Simulation summary

Formula	Symmetry	Case	Theory	Remark	Result	observed
CdS5SeZn5	P3m1	-	GGA-PBE	-	cell length a 3.930 Å; lattice parameter c 19.39 Å; density 4.345 g cm⁻³; nearest-neighbor distance averaged over all atoms 2.380 Å; distance from selenium to the closest atom in its first coordination shell 2.442 Å; maximum distance from Se to its first-shell neighbors 2.475 Å	-
rhombohedral double perovskite Ba2BiO6Ta	-	-	DFT-LDA	-	calculated bandgap 2.52 eV	Ba2BiO6Ta (R-3): band gap = 3.2 eV (film, 40 nm, optical absorption)
Ge2Si5	R3m	-	GGA-PBEsol	-	cell length a 3.886 Å; lattice parameter c 66.62 Å; density 3.267 g cm⁻³; nearest-neighbor distance averaged over all atoms 2.368 Å	-
AsLa5N4	C2/m	-	PET-MAD-S 1.6 (machine-learned potential)	-	arithmetic mean of the Voigt and Reuss shear moduli 51.43 GPa; E_Hill 128.4 GPa	-
wurtzite CSi	-	started as wurtzite	GGA-PBEsol	-	relative energy vs. the R3m polymorph 2.28 meV per atom	-
δ-AuSn	P63/mmc	-	LAK	-	volume per atom 25.0 Å3/atom	volume = 22.35 Å³/atom (diffraction)
O9Sr3Ti2Zr	P4/mmm	+2% biaxial strain in the (110) plane	GGA-PBEsol	-	calculated smallest direct gap 1.911 eV	-
8H-SZn	-	+1% biaxial strain in the (0001) plane	GGA-PBEsol	-	cell length a 3.826 Å; lattice parameter c 24.61 Å; density 4.149 g cm⁻³; nearest-neighbor distance averaged over all atoms 2.325 Å; distance from sulfur to the closest atom in its first coordination shell 2.323 Å; maximum distance from S to its first-shell neighbors 2.334 Å	unstrained SZn (8H, P63mc): a = 3.82, c = 24.96 Å; unstrained SZn (wurtzite, P63mc): density = 4 g/cm³ (specific gravity)
Ti2AlGaO6	R3	+1.5% biaxial strain in the (0001) plane	GGA-PBEsol	-	total magnetic moment per atom 0.20 μB/atom	-
AsGa2Sb	P-4m2	+3.38% shear strain between [100] and [001]	HSE06@PBE	-	calculated bandgap 0.71 eV	unstrained GaAs0.5Sb0.5 (alloy, F-43m): band gap = 0.81 eV
δ′-NTi2	-	+2% biaxial strain in the (100) plane	GFN1-xTB (tight binding)	-	volume per atom 12.4 Å3/atom	unstrained NTi2 (I41/amd): volume = 12.58 Å³/atom (diffraction)
TiAgGa2	Fm-3m	on the lattice of TiAgAl2	revPBE	-	average DOS within approximately ±0.2 eV of the Fermi level 0.912 states/eV per atom; mean magnitude of the group velocity on the Fermi surface 2.890 10⁵ m/s	-
Ga7PSb6	R3m	-	GGA-PBE	-	volume per atom 28.6 Å3/atom	-
MnO3Sb	R3m	-3% biaxial strain in the (0001) plane, other dimensions held	GGA-PBEsol	-	total magnetic moment per atom 0.80 μB/atom	-
B2InN3	-	ultrathin sheet, +3% uniaxial strain in its plane, at right angles to a shortest lattice vector, other dimensions held	GGA-PBE	-	VBM depth below vacuum 5.22 eV	-
CMoSZr	P-6m2	-	MACE-MPA-0 (machine-learned potential)	-	lowest zone-center optical phonon frequency (negative if imaginary) 61.35 cm^-1	-
Al2LaLuO6	Pmma	-	SevenNet-0 (machine-learned potential)	-	ΔH_f -3.31 eV per atom	-
Cu4S4Ti	I-42m	-4.5% biaxial strain in the (001) plane, other dimensions held	GGA-PBEsol	-	strain energy 51.08 meV per atom; half-trace of the in-plane stress tensor (compression negative) -11.80 GPa	-
Al5Au4Ga3	P-42m	P-42m order with 42% unlike pairs	GGA-PBE	-	average DOS within approximately ±0.4 eV of the Fermi level 0.335 states/eV per atom; relative energy vs. P-43m ordering -3.747 meV per atom	-
Ge4Si3Ta	P-4m2	-	GGA-PBEsol	-	ΔH_f 0.39 eV per atom	-
FePd2Pt	Pmmm	+0.8% uniaxial strain along [010]	GGA-PBEsol	-	total magnetic moment per atom 0.99 μB/atom	-
Si5Sn3	P-43m	-	GGA-PBE	-	volume per atom 25.8 Å3/atom	-
AuGaLi2	F-43m	at 5 GPa	r2SCAN+SOC	-	average DOS within approximately ±0.2 eV of the Fermi level 0.268 states/eV per atom; mean magnitude of the group velocity on the Fermi surface 10.83 10⁵ m/s	-
SiTi	Fm-3m	-1% biaxial strain in the (001) plane	DFT-LDA	without LO-TO splitting	maximum zone-center phonon frequency (no LO-TO splitting) 438 cm^-1	-
Fe3Se4	C2/m	-	GGA-PBEsol	-	ΔH_f -0.30 eV per atom	formation enthalpy = -235 kJ/mol (powder, 298.15 K, assessed thermochemical data)
GeO6Si2	C2	+3.6% biaxial strain in the (010) plane	r2SCAN+D3(BJ)	-	calculated smallest direct gap 5.006 eV	-
ZrN	P63/mmc	-	GGA-PBE	-	lowest zone-center optical phonon frequency (negative if imaginary) 169.4 cm^-1	-
AlCMnV	P3m1	P3m1 order with 33% unlike pairs	GGA-PBE	-	density 5.191 g cm⁻³; nearest-neighbor distance averaged over all atoms 2.150 Å; cell length a 2.899 Å; lattice parameter c 25.46 Å	-
Co4NbTi	F-43m	-	GGA-PBE	-	average DOS within approximately ±0.2 eV of the Fermi level 1.474 states/eV per atom; spin polarization near the Fermi level -9.24 %; largest local spin magnetic moment μ_spin 0.373 μ_B	-
O4SiZr	Fmmm	-	GGA-PBEsol	-	volume per atom 23.9 Å3/atom	O4SiZr (I41/amd): volume = 10.90 Å³/atom (diffraction)
SbSe4V	P-6m2	-	PBE+D3(BJ)	-	density 6.067 g cm⁻³; nearest-neighbor distance averaged over all atoms 2.653 Å; cell length a 3.469 Å; lattice parameter c 12.84 Å; mean distance between the selenium site and the 3 closest atoms 2.653 Å	-
Ge2Ni3PdSi2	Pm	+2.4% biaxial strain in the (100) plane, other dimensions held	GGA-PBEsol	-	nearest-neighbor distance averaged over all atoms 2.352 Å; distance from silicon to the closest atom in its first coordination shell 2.314 Å; maximum distance from Si to its first-shell neighbors 2.891 Å	-